Computed values

ordered Ca$_{0.5}$Sr$_{0.5}$SnO$_3$ in P4/mmm, tetragonal, at 1.5 GPa by PBEsol => calculated bandgap energy 1.7 eV
CaAl$_2$ in P6/mmm, hexagonal, started as P-3m1 by r2SCAN => mass density 2.286 g cm⁻³, nearest-neighbor distance averaged over all atoms 2.852 Å, lattice constant a 4.601 Å, c 3.727 Å, smallest separation between any aluminum atom and another atom 2.656 Å; vs observed: CaAl2 (Fd-3m): density 2.405 g/cm³ (X-ray density)
VO$_2$ in Fm$\bar{3}$m, cubic, at 6 GPa by LAK => total magnetic moment per atom 0.3 μB per atom
Hf2Ti2C3N in R-3m by PET-OMAD-S (machine-learned potential) => bulk modulus K 239 GPa
Pd4SiGe3 in P21/m, at 3 GPa by PBE => density of states within about 0.4 eV of the Fermi energy 0.278 states/eV per atom
Ruddlesden-Popper Ba$_2$ZrS$_4$, +0.5% biaxial strain in the (001) plane by PET-OMAD-S (machine-learned potential) (remark: without LO-TO splitting) => highest optical phonon frequency at Γ 355 cm⁻¹
AgCr11O17 in R3m by r2SCAN => maximum local spin moment 3.390 μ_B
ordered PbZr$_{0.5}$Ti$_{0.5}$O$_3$ in Fm$\bar{3}$m, cubic, at 2.5 GPa by PET-OMat-S (machine-learned potential) => volume per atom 13 Å^3/atom
alpha′-Ag$_3$In in Pm$\bar{3}$m, cubic by PBEsol => volume per atom 18 Å^3/atom; vs observed: volume 17.79 Å³/atom (diffraction)
AuPb$_2$Sn$_2$ in Ccc2, orthorhombic, -1% biaxial strain in the (001) plane by PBEsol => calculated bandgap energy 0.0 eV
pyrite PtP$_2$ by r2SCAN => calculated bandgap energy 1.3 eV
ordered PbS$_{0.5}$Se$_{0.25}$Te$_{0.25}$ in R3m, rhombohedral by MACE-MPA-0 (machine-learned potential) => lowest zone-center optical phonon frequency (negative if imaginary) 10.33 cm⁻¹
MnCoPd$_3$Ni$_3$ in P$\bar{4}$m2, tetragonal, +0.5% biaxial strain in the (001) plane by PBEsol => total magnetic moment per atom 1.1 μB per atom
Ga$_2$AlN$_3$ in Cm, monoclinic, +1.5% uniaxial strain along [100] by PET-MAD-S 1.6 (machine-learned potential) => strain energy per atom 2.425 meV per atom, stress along the uniaxial loading direction (positive for tension) 4.479 GPa
thortveitite-type Zn$_2$P$_2$O$_7$ by HSE06@PBE => calculated bandgap energy 5.6 eV
orthorhombic tridymite (SiO$_2$) in C222$_1$, orthorhombic, +2% biaxial strain in the (001) plane by PET-MAD-S 1.6 (machine-learned potential) => strain energy per atom 2.239 meV per atom, avg. in-plane stress (+ = tension) 1.314 GPa